First-principles data

formula & symmetry & theory & remark & volume [Å3/atom] & expt. \\
\hline
CsKSr2STe2 & Cm & PBEsol & - & 39 & - \\
La2Sc2HfZrPt4 & C222 & PBEsol & - & 22 & - \\
Cu3AsSe4 & Pmn21 & PBEsol & - & 21 & - \\
Ca$_3$InO & P6$_3$/mmc & MACE-MPA-0 (machine-learned potential) & - & 25 & - \\
Hf5Te4Se4 & C2/m & MACE-MPA-0 (machine-learned potential) & - & 26 & - \\
ScS & P6$_3$/mmc & PBEsol & - & 17 & ScS (Fm-3m): volume 17.23 Å³/atom (diffraction) \\
Hf$_2$Pt$_2$GaBi & I-42d & r2SCAN+D3(BJ)-ATM & - & 21 & - \\
Ir$_4$Bi$_4$TeS$_3$ & R3 & PET-OMAD-S (machine-learned potential) & - & 20 & - \\
Ru$_4$Pd$_4$Sb$_3$As & P-43m & r2SCAN & - & 18 & - \\
ordered BaSb$_{0.75}$As$_{0.25}$ & P1 & PBEsol & - & 37 & - \\
TiMn$_3$Co$_4$ & Im-3m & r2SCAN & doubtful & 12 & - \\
Pu2SbP & P4/mmm & PBEsol & - & 26 & - \\
PtPdNi$_2$Ge$_4$ & Pm & PBEsol & - & 15 & - \\
TiCrMnAl & F-43m & PBEsol & - & 13 & - \\
FrSeO$_2$F & P2$_1$/m & HSE06 & - & 26 & - \\
CaMgLa$_2$ & P4/mmm & r2SCAN & - & 36 & - \\
Y$_2$Pd$_5$PtSi & Cm & r2SCAN & - & 18 & - \\
ordered Si$_{0.25}$Ge$_{0.75}$C & Cm & PET-MAD-S 1.6+D3(BJ) (machine-learned potential) & - & 11 & - \\
Ta5Ru6Cu & Immm & PET-OMat-S (machine-learned potential) & - & 15 & - \\
Sr$_2$AlPbBi$_4$ & Pmma & MACE-MPA-0 (machine-learned potential) & - & 32 & - \\
Nb$_6$CoRh & Pm-3 & PBEsol & - & 16 & - \\
LaRhGe & I4$_1$md & PET-OMAD-S (machine-learned potential) & doubtful: it relaxed to a cell whose proportions differ from the given one's by over 8% & 22 & - \\
Ba$_2$H$_2$BrCl$_3$ & Pm & PET-MAD-S 1.6 (machine-learned potential) & - & 26 & - \\
Fe2ZnAl & P4/mmm & r2SCAN & - & 13 & - \\